omega-phase Ti, (11-20) surface, 4.6 Å film | LDA | work function Φ: 3.88 eV; vs measured: Ti (P63/mmc): work function = 4.3 eV (approximate value)
BaNbMnAs<sub>2</sub> in I-4m2, (100) surface, 6.0 Å film | PBEsol | average nearest-neighbor distance: 2.630 Å | separation of the film's two opposite outermost atomic planes: 4.294 Å | shortest interatomic distance: 2.404 Å
BaSrZrTiO<sub>6</sub> in F-43m | PBE (remark: doubtful) | harmonic mean of the directional hole effective masses: 1.245 m_0
TiS<sub>2</sub> in P-3m1, two-dimensional crystal, 4 layers | PBE+D3(BJ) | work function Φ: 5.83 eV
MoWS<sub>4</sub> in C2/m | MACE-MPA-0+D3(BJ) (machine-learned potential) | cell volume per atom: 18.0 Å3/atom
RbGaF<sub>4</sub> in I-4m2, (100) surface, 3.7 Å film | HSE06@PBE | valence band maximum below the vacuum level: 9.46 eV
2H-Ag | LDA | cell volume per atom: 16.4 Å3/atom; vs measured: volume = 17.81 Å³/atom (diffraction)
Ga<sub>3</sub>PAs<sub>2</sub> in Imm2, (010) surface, 18.0 Å film | LDA (remark: doubtful: it includes the strain energy of another functional's geometry) | surface energy γ: 0.80 J/m²
Sc<sub>2</sub>InAlN<sub>4</sub> in C2/m, Sr<sub>Sc</sub>, 1 in 8 | LDA | calculated maximum gap around the Fermi energy: 1.594 eV | calculated gap between the highest occupied and lowest unoccupied levels: 0.000 eV
In4GaAlN6 in P3m1, neutral N vacancy (site 6 of 6), 36-atom cell, from the pure elements | PBEsol | formation enthalpy: 1.39 eV
Hf<sub>2</sub>TiGeO<sub>8</sub> in P2 | PBEsol | formation enthalpy: -3.01 eV per atom
Pd<sub>5</sub>Pt<sub>3</sub>Se<sub>8</sub> in P1 | PET-OMat-S (machine-learned potential) | bulk modulus: 104 GPa
Zr<sub>2</sub>CN in R-3m | optB88-vdW | DOS near E<sub>F</sub> (about ±0.2 eV): 0.257 states/eV per atom | Fermi-surface average of v<sub>F</sub>: 8.063 10⁵ m/s
Ca<sub>3</sub>CdO<sub>4</sub> in Cmmm, Cl<sub>O</sub> (next to 5 Ca and 1 Cd), 1 in 16 | PBE (remark: doubtful: it includes the strain energy of another functional's geometry) | energy of substitution: 3.49 eV
TaMoS2Te2 in P-6m2, Sb substituting for Mo, 1 in 4 | PBE+D3(BJ) | length of lattice vector a: 3.438 Å | lattice parameter c: 12.80 Å | average of the 6 shortest interatomic distances from the doping site: 2.622 Å | ΔV/V (per-atom volumes): 6.042 %
Si2CGe in P3m1, neutral Si-on-C antisite (site 2 of 2), 32-atom cell | PBE (remark: doubtful) | DOS near E<sub>F</sub> (about ±0.4 eV): 0.144 states/eV per atom